Calculated properties

compound  space group  case  functional  computed band gap [eV]  measured
SnSe₂ (tin diselenide)  -  freestanding sheet, in-plane strain: +1.5%, biaxial  HSE06  1.56  -
ordered InAl₀.₅Ga₀.₅O₃  Cm  -  HSE06@PBE  3.84  -
ordered GeSe₀.₂₅S₀.₇₅  Cm  -  r2SCAN+rVV10  0.40  -
Mg2AsF  R-3m  at 10 GPa  HSE06  1.78  -
ZrPtSe₄  P2/m  +3% uniaxial deformation along [100]  PBE+D3(BJ)  0.00  -
LuBaPI2  P-6m2  at 6 GPa  HSE06  1.10  -
Li₂H₂OS  Pm  -  PBE0@PBE  5.37  -
beta-silicon nitride  -  -1% (0001) biaxial strain  HSE06@PBE  5.60  unstrained Si3N4 (amorphous): band gap = 5.0 eV (approximate value)
In3GaSe4  P3m1  +0.75% uniaxial strain along [1-100]  r2SCAN+D4  0.68  -
WC-type NbN  P-6m2  +2.25% biaxial strain in the (0001) plane  SCAN  0.00  unstrained NbN (δ, cubic, Fm-3m): band gap = 0 eV (a metal, no gap)
Ti₂TaRu₃  P4/mmm  -  RPBE  0.00  -
MoV₃Se₈  C2/m  -  LDA  0.00  -
Ag11CuSn4  Amm2  +0.8% biaxial strain in the (001) plane  PBEsol  0.00  -
cubic gallium arsenide  -  -0.8% uniaxial deformation along [110]  r2SCAN0  1.90  unstrained GaAs (zincblende, F-43m): band gap = 1.42 eV (300 K, spectroscopic ellipsometry)
TaNb₂AsO₁₀  Pm  -  HSE06@PBE  1.86  -
cubic rubidium sulfide  -  -  r2SCAN  2.36  -